Simulation summary

When CaRu<sub>2</sub>As<sub>2</sub> [I4/mmm, No. 139] is calculated with DFT (LDA), the N(E) within ~0.2 eV of E<sub>F</sub> is 0.305 states/eV per atom.
We ran DFT (r2SCAN) on Cs<sub>3</sub>RbS<sub>2</sub> [P-4m2, No. 115] (0.5 GPa) and found that its lowest q = 0 optical phonon frequency ν<sub>opt</sub> (minus sign if imaginary) is 41.24 cm⁻¹, its one-third of the trace of the high-frequency dielectric tensor is 3.248, its directionally averaged long-wavelength refractive index is 1.802 and its optical anisotropy Δn (n<sub>e</sub> − n<sub>o</sub>) is 0.000.
We ran PET-OMAD-S (machine-learned potential) on SnLuLa2N [P4/mmm, tetragonal] and found that its V/N is 24.0 Å³ per atom.
We ran PBEsol+DMFT on Ti<sub>2</sub>PdZn [I4/mmm, No. 139] and found that its long-time d-shell moment in the paramagnet (maximum over sites) is 0.325 μ_B, its maximum equal-time d-shell moment is 1.709 μ_B and its quasiparticle mass renormalization is 1.303.
When Ca<sub>2</sub>La<sub>2</sub>Rh [P4/mmm, No. 123] is calculated with PBEsol+DMFT, the theoretical energy gap is 0.00 eV.
We ran r2SCAN+rVV10 on Sr3In [P4/mmm] and found that its N(E) within ~0.2 eV of E<sub>F</sub> is 0.873 states/eV per atom and its Fermi velocity averaged over the Fermi surface is 4.082 10⁵ m/s.
When Pt2SeS [Fmmm] (-1.5% uniaxial strain along [100]) is calculated with OFR2, the strain energy E<sub>s</sub> is 1.946 meV/atom and the uniaxial stress σ (positive in tension) is -1.978 GPa.
We ran r2SCAN+rVV10 on ScCoNi<sub>2</sub>B<sub>2</sub> [Cccm, No. 66] and found that its V/N is 10.1 Å³ per atom.
When Ga<sub>4</sub>P<sub>2</sub>AsSb [P3m1, No. 156] is calculated with hybrid DFT (HSE06), the formation energy per atom is -0.37 eV per atom.
We ran rev-vdW-DF2 on Nb<sub>2</sub>As [I4/mmm, No. 139] and found that its N(E) within ~0.2 eV of E<sub>F</sub> is 0.722 states/eV per atom.
We ran rVV10 on V<sub>2</sub>SSe<sub>2</sub>Te [P3m1, No. 156] and found that its net magnetic moment μ is 0.33 μ_B/atom.
When InAl<sub>5</sub>PAs<sub>5</sub> [Pmm2, No. 25] is calculated with DFT (r2SCAN) (remark: without LO-TO splitting), the top zone-centre optical mode is 418 cm⁻¹.
When Si<sub>2</sub>CGe [Pmm2, No. 25] ([010] axis strained by -2.25%, remaining dimensions unchanged) is calculated with DFT (LDA), the N(E) within ~0.2 eV of E<sub>F</sub> is 0.185 states/eV per atom and the Fermi velocity averaged over the Fermi surface is 5.306 10⁵ m/s.
When Tl<sub>2</sub>SnSTe<sub>2</sub> [P3m1, No. 156] is calculated with DFT (PBEsol), the formation energy per atom is -0.23 eV per atom.
When AlB2-type ScB<sub>2</sub> ((0001) in-plane biaxial strain of +1.6%) is calculated with HSE12s, the V/N is 10.2 Å³ per atom. When unstrained ScB2 (P6/mmm) is measured, the volume is 10.08 Å³/atom (diffraction).
When NaLiCdTiO<sub>4</sub> [I-4, No. 82] ((001) in-plane biaxial strain of +3%) is calculated with DFT (r2SCAN), the strain energy E<sub>s</sub> is 2.897 meV/atom and the average in-plane stress (tensile positive) is 1.141 GPa.